Computed values

At the r²SCAN level, B3NP2 (space group Imm2) shows an average electron effective mass of 0.36 m0.

At the GGA-PBEsol level, Ga3NPSb (space group P3m1, no. 156) (remark: doubtful) shows a resistivity ρ at 300 K of 96 μΩ cm.

In experiments on SnAu (P63/mmc), the volume is 22.35 Å³/atom (diffraction). At the MACE-MPA-0 (machine-learned potential) level, SnAu (space group Pm-3m, no. 221) shows a cell volume per atom of 23 A^3/atom.

At the HSE level, Nb2VMo (space group Fm-3m) shows a ΔEf of 0.0 eV/atom.